formula  symmetry  case  experiment  method  remark  result
tetragonal Cd₂SSe  P4/nmm, tetragonal  -  -  r2SCAN meta-GGA  -  computed minimum vertical band gap 1.077 eV
monoclinic Bi₃SbTe₆  Cm, monoclinic  -  -  PBEsol+D3(BJ)  doubtful: the gap is so narrow that the bands may be crossed or inverted  computed bandgap energy 0.13 eV
trigonal GaAl₅N₆  P3m1, trigonal  neutral V_Al (site 1 of 5), 48-atom simulation cell  -  DFT (PBEsol)  doubtful: the moment doesn't fit the electron count, so bands are partly filled on this k-mesh  total spin magnetic moment of the cell 1.425 μB; largest single-site spin moment (m_max) 0.319 μB
rhombohedral silver hydrogen fluoride (AgHF₂)  R3̄m, rhombohedral  (112̄0) surface, t_film = 5.5 Å  -  DFT-LDA  -  ionization potential (IP) 6.22 eV
rhombohedral HgZnS₂(112̄0) slab  R3m, rhombohedral  t_film = 4.0 Å  -  AM05  -  EA 3.41 eV
tetragonal In₆P₃As₂Sb  P4̄m2, tetragonal  neutral V_In (site 3 of 3), 24-atom simulation cell  -  DFT (PBEsol)  -  average nearest-neighbor outward relaxation at the defect site -0.293 Å; maximum host-atom displacement 0.337 Å
Hf3Ti2CN4  R3m  -  -  DFT (PBE)  -  average DOS within approximately ±0.4 eV of the Fermi level 0.330 states/eV per atom
rhombohedral silver indium telluride (AgInTe₂)  R3m, rhombohedral  neutral Ag_In, pure-element reservoirs, 28-atom supercell  -  DFT (PBE)  -  defect formation energy 0.54 eV
beta-mercuric sulfide(110) slab  -  t_film = 16.6 Å  -  SevenNet-0 (machine-learned potential)  -  surface formation energy 0.13 J m-2
trigonal Cs₅RbCl₆  P3̄m1, trigonal  neutral V_Cs (site 1 of 3), 36-atom simulation cell  -  DFT (PBEsol)  -  total spin magnetic moment of the cell 1 μB; largest single-site spin moment (m_max) 0.117 μB
InSb2S4Cl  C2/m  -  a = 19.877, b = 3.852, c = 11.484 Å (293 K, X-ray diffraction, on the paper's own axes)  r2SCAN+D3(BJ)  -  a-axis length 19.88 Å; b 3.845 Å; lattice constant c 11.51 Å; density 4.475 g/cm³; mean nearest-neighbor separation 2.535 Å; β (conventional cell) 118.3 deg
rhombohedral Ta₃CN₂  R32, rhombohedral  neutral V_C, pure-element reservoirs, 24-atom supercell  -  optB86b-vdW  doubtful: it includes the strain energy of another functional's geometry  defect formation energy 2.15 eV
rhombohedral Mg₂Zn₃O₅  R3̄m, rhombohedral  Cu_Zn (site 2 of 2), 1 in every 12 substituted  -  PBEsol+U  -  total spin magnetic moment of the cell 1 μB; largest single-site spin moment (m_max) 0.666 μB
In₁₂TeSe₁₀S  -  two-dimensional structure  -  PW91  -  EA 4.24 eV
rhombohedral B₂NP(112̄0) slab  R3m, rhombohedral  t_film = 10.1 Å  -  r2SCAN meta-GGA  -  ionization potential (IP) 4.79 eV
monoclinic ZrTiSi₄(001) slab  C2/m, monoclinic  t_film = 14.4 Å  -  PET-OMat-S (machine-learned potential)  -  surface formation energy 1.54 J m-2
TaNbRu2  P4/mmm  (110) surface, 8.7 Å film  -  DFT (PBE)  -  mean nearest-neighbor separation 2.651 Å; vertical distance between the film's topmost and bottommost nuclei 6.713 Å; minimum distance between any two atoms 2.573 Å
hexagonal ZrMoN₂(112̄0) slab  P6̄m2, hexagonal  t_film = 5.5 Å  -  DFT (PBE)  -  average DOS within approximately ±0.2 eV of the Fermi level 0.272 states/eV per atom
hexagonal close-packed palladium  -  -  -  DFT (PBEsol)  -  average DOS within approximately ±0.2 eV of the Fermi level 2.310 states/eV per atom; ⟨v_F⟩ 2.503 10⁵ m/s
monoclinic CoPdPtNi  Pm, monoclinic  -  -  rVV10  doubtful: it includes the strain energy of another functional's geometry  enthalpy of mixing ΔH_mix from the Cmmm end members CoPt₂Ni and CoPd₂Ni -7.843 meV/atom
rhombohedral Zn₂SnGeO₆  R3, rhombohedral  neutral V_Ge, pure-element reservoirs, 40-atom supercell  -  DFT (PBE)  -  defect formation energy 9.97 eV
cubic ruthenium diselenide (RuSe₂)  Pa3̄, cubic  -  band gap = 0.9 eV  HSE06@PBE  -  computed bandgap energy 0.96 eV
orthorhombic Ga₃AsN₂  Cmc2₁, orthorhombic  -  -  DFT (PBEsol)  -  atomic volume 14.3 Å3/atom
TiPdZn2  P4/mmm  -  -  DFT (PBEsol)  doubtful  lattice constant c 6.403 Å